According to r2SCAN, CsBH₄ (F4̄3m, No. 216) has a theoretical band gap of 6.10 eV. According to r2SCAN+SOC, the Pt₄Cu(110) surface (I4/m, No. 87) (d_slab = 4.3 Å) has a theoretical band gap of 0.00 eV. At the HSE06+D3(BJ) level, an isolated sheet of BaBi₂F₁₂ (P1̄, No. 2) (2 monolayers) shows a theoretical band gap of 4.99 eV. According to PBEsol, the Ga₂Al₃AsSb₄(010) surface (Cm, No. 8) (d_slab = 4.3 Å) has a theoretical band gap of 1.35 eV. According to r2SCAN+rVV10, Ta₂RuNiSn₂ (I4̄2d, No. 122) has a theoretical band gap of 0.42 eV. At the PBEsol level, the Y₄C₂Te(112̄0) surface (R3̄m, No. 166) (d_slab = 5.5 Å) shows a theoretical band gap of 0.00 eV. At the LDA level, FeIrMnAl (F4̄3m, No. 216) shows a theoretical band gap of 0.00 eV. According to PBEsol+D3(BJ), the (11-20) surface of Ba2AuN (R3m) (6.0 Å film) has a theoretical band gap of 0.48 eV. At the HSEsol level, the Pt₂Pd₃Cu(110) surface (P4/mmm, No. 123) (d_slab = 3.9 Å) shows a theoretical band gap of 0.00 eV. At the LDA+U level, CuNbO3 (R-3) shows a theoretical band gap of 1.80 eV. When CuNbO3 (C2/m) is measured, the band gap is 1.89 eV (powder, diffuse reflectance). According to HSE06, ZrTi2Pt2NiGe3 (Cm) has a theoretical band gap of 1.02 eV. According to HSE06, the (0001) surface of BiF3 (P-3c1) (10.7 Å film) has a theoretical band gap of 6.16 eV. According to vdW-DF3-opt1, TaCu (P4/nmm, No. 129) has a theoretical band gap of 0.00 eV. At the HSE06 level, the Ti₃FeIr₂(101) surface (P4/mmm, No. 123) (d_slab = 14.0 Å) shows a theoretical band gap of 0.00 eV. According to HSE12, the Ti₂Fe(110) surface (I4/mmm, No. 139) (d_slab = 6.3 Å) has a theoretical band gap of 0.00 eV. According to PBEsol, the Co₂AlGe₂(0001) surface (P3̄m1, No. 164) (d_slab = 4.7 Å) has a theoretical band gap of 0.00 eV. According to rev-vdW-DF2, AlSe (P6₃mc, No. 186) has a theoretical band gap of 1.13 eV. At the HISS level, the A-type Gd₂O₃(112̄0) surface (d_slab = 3.7 Å) shows a theoretical band gap of 4.36 eV. Measurements on bulk Gd2O3 (Ia-3) find a band gap of 5.2 eV. At the HSE06 level, spinel CuCr₂Se₄ shows a theoretical band gap of 0.00 eV. As measured, it has a band gap of 0 eV (spinel, metallic, no gap). At the r2SCAN+SOC level, Rh4PtGa5 (P4/mmm) shows a theoretical band gap of 0.00 eV. According to BEEF-vdW, Ir₂Ni₁₂CuAg (Cmmm, No. 65) has a theoretical band gap of 0.00 eV. According to HSE06, a slab model of the (112̄0) surface of RhCo₃Pt (≈8 Å thick, Rh → Cu substitution at the outermost Rh sites) has a theoretical band gap of 0.00 eV. At the HSE06+D3(BJ) level, TaV₂SnS₈ (P2/m, No. 10) shows a theoretical band gap of 0.00 eV. At the HSE06 level, the RbBeI₃(001) surface (C2/m, No. 12) (d_slab = 12.0 Å) shows a theoretical band gap of 4.98 eV.